## ThRh₃B (space group Pm3̄m, No. 221), temperature: 300
PET-OMat, anharmonic (SCPH), static frequency at 300 K, on a structure that the potential relaxed and DFT didn't results
static frequency of the lowest optical mode at Γ at 300 K by SCPH in a learned potential: 95 cm⁻¹

## OsIrAl₂ (space group Fm3̄m, No. 225)
DFT-r2SCAN results
volume: 13.4 Å³/atom

## BaSrTi₂O₆ (space group Cm, No. 8)
DFT-HSE06 results
remark: without LO-TO splitting
highest zone-center phonon: 769 cm-1

## HgCd₂Br₆ (space group P3̄1m, No. 162)
r2SCAN+rVV10 with independent particles and HSE06's gap, where absorption reaches 1 per μm results
remark: by direct transitions alone, 0.40 eV above the indirect gap
photon energy at which absorption reaches 1 per μm: 3.54 eV

## LiSbSe₂ (space group Cm, No. 8)
DFT-HSE06 results
computed band gap: 0.29 eV

## BN (space group P6̄m2, No. 187), wavelength: 1064
crystal optics for second-harmonic generation (r2SCAN's bands, shifted to HSE06's gap) results
birefringence at 1064 nm: 0.465
shortest phase-matched harmonic: 221 nm
experiment: BN (hexagonal layered (hBN), P63/mmc): size of the birefringence = 0.9 (single crystal, at 250 nm, optically negative, imaging spectroscopic ellipsometry)

## Tl₂PbMo₂O₈ (space group R3̄m, No. 166)
r2SCAN+rVV10 results
lowest optical vibration at Γ: -56 cm⁻¹
highest vibration at Γ, with the longitudinal shift: 941 cm⁻¹

## LaBiS₃ (space group P2₁/m, No. 11)
DFT-r2SCAN results
density: 5.58 g/cm³
energy above competing phases: -2 meV/atom
cohesive energy: 4.49 eV/atom